DFT results

[r2SCAN+rVV10] ZnTe(110)/CuAlSe2(101) junction: interfacial work of separation = 0.489 J m-2, shortest distance across the interface = 2.45 angstrom, interface dipole = -0.154 eV
[r2SCAN] orthorhombic Mn3Fe3Ga2 (space group Pmmm, #47): volumetric mass density = 7.50 g cm⁻³, signed distance to the hull of all other phases (positive above) = 35 meV atom⁻¹, cohesive energy = 3.78 eV atom⁻¹, DOS at E_F = 0.40 per eV per atom
[r2SCAN with HSE06 band edges] WGe2 on top of AlAs(001) (remark: this method failed a lab check: a barrier's change between two contacts on one III–V crystal; this method failed a lab check: a barrier's change between two nitrides or other such compounds on Si or Ge): E_c − E_F at the interface = 0.936 eV, E_F − E_v at the interface = 1.06 eV
[r2SCAN+rVV10] CuAlS2(110)/cubic C(110) junction: shortest distance across the interface = 1.86 angstrom
[r2SCAN+rVV10 with HSE06 band edges] WC(10-10) contact on SrZn2P2(0001), fit 2 (remark: this method failed a lab check: a barrier's change between two metals on one substrate): E_c − E_F at the interface = 1.23 eV, E_F − E_v at the interface = 0.212 eV
[r2SCAN] Rh3Mo gate on HfO2 (remark: a learned potential made the glass; this method failed a lab check: effective work function on HfO₂): effective work function = 4.41 eV
[r2SCAN+rVV10] C2/c BiO2(100) on P63mc GaN(11-20): interfacial work of separation = 1.00 J m-2, shortest distance across the interface = 2.01 angstrom, interface dipole = -1.65 eV
[r2SCAN+rVV10 with HSE06 band edges] Bi2MoO6(100)/BeTe(110) heterostructure: valence band offset E_v(Bi2MoO6) − E_v(BeTe) = -3.10 eV, conduction band offset E_c(Bi2MoO6) − E_c(BeTe) = -2.43 eV
[r2SCAN+rVV10 with HSE06 band edges] V(110)/rhombohedral oxyfluoride-type YOF(0001) stack: E_c − E_F at the interface = 2.35 eV
[r2SCAN+rVV10] Ti2AlC(0001)/InP(111)B junction: shortest distance across the interface = 2.42 angstrom, interface dipole = -0.533 eV
[r2SCAN+rVV10] RbTbS2(10-11)/Mg2Si(111) junction, fit 3: interfacial work of separation = 0.478 J m-2, shortest distance across the interface = 2.50 angstrom, interface dipole = -1.36 eV
[r2SCAN] Ti3AlC2 (space group P63/mmc): shear modulus = 138 GPa, Young's modulus of elasticity = 326 GPa [expt.: shear modulus 124 GPa (295 K, pulse-echo ultrasound), Young's modulus 297.5 GPa (295 K, pulse-echo ultrasound)]
[r2SCAN+rVV10] Ga(001)/Na3P(0001) junction: shortest distance across the interface = 2.36 angstrom, interface dipole = 2.14 eV
[r2SCAN+rVV10] Ag(001)/ilmenite-type ZnTiO3(10−14) stack: interfacial distance = 1.79 angstrom
[r2SCAN+rVV10] ScPt3(110)/PbTi3O7(100) junction (remark: this method failed a lab check: work of separation): interfacial work of separation = 1.70 J m-2
[r2SCAN+rVV10] Ga4AlAs5 (space group R3m): total magnetic moment per atom = 0.00 μB per atom
[r2SCAN+rVV10 with HSE06 band edges] monolayer GaSe stacked on monolayer In2Se3-oct: conduction band offset E_c(GaSe) − E_c(In2Se3-oct) = 1.92 eV
[r2SCAN+rVV10 with HSE06 band edges] Im-3m Na(100) on R-3m AgInO2(01-12) (remark: this method failed a lab check: a barrier's change between two metals on one substrate): E_c − E_F at the interface = -0.236 eV, E_F − E_v at the interface = 1.85 eV
[r2SCAN with hybrid band edges] Al0.9Mg0.1O1.05N0.26 on top of GaN (remark: a learned potential made the glass; this method failed a lab check: barrier for electrons): conduction band offset (CBO, Al0.9Mg0.1O1.05N0.26 relative to GaN) = 2.05 eV
[r2SCAN+rVV10] R-3m PtCoO2(0001) on Fddd Sc2S3(001): shortest distance across the interface = 2.24 angstrom, interface dipole = 0.766 eV
[r2SCAN+rVV10 with HSE06 band edges] Fm-3m Ag(111) on R-3m RbHoSe2(10-14) (remark: this method failed a lab check: a barrier's change between two metals on one substrate; 4f levels left out): E_c − E_F at the interface = 0.757 eV, E_F − E_v at the interface = 1.81 eV
[r2SCAN+rVV10] In(101) on V2C(110) (ζ-Fe2N structure): interfacial work of separation = 2.72 J m-2, work of adhesion (capped at twice the metal surface energy) = 1.03 J m-2, contact angle (CA) = 0 degrees, interfacial distance = 1.59 angstrom
[a learned potential, on a structure that it relaxed and DFT didn't] hexagonal ZrNiGa (space group P-62m, #189), partner: Cu(001), face: (0 0 1): adhesion work with the copper (001) surface predicted by a machine-learned interatomic potential on its own optimized geometry, without DFT optimization = 3.28 J m-2
[r2SCAN+rVV10 with HSE06 band edges] Pnma SrGd2O4(001) on Cmc21 Sr2Nb2O7(010) (remark: 4f levels left out): valence band offset E_v(SrGd2O4) − E_v(Sr2Nb2O7) = 1.56 eV, conduction band offset E_c(SrGd2O4) − E_c(Sr2Nb2O7) = 2.59 eV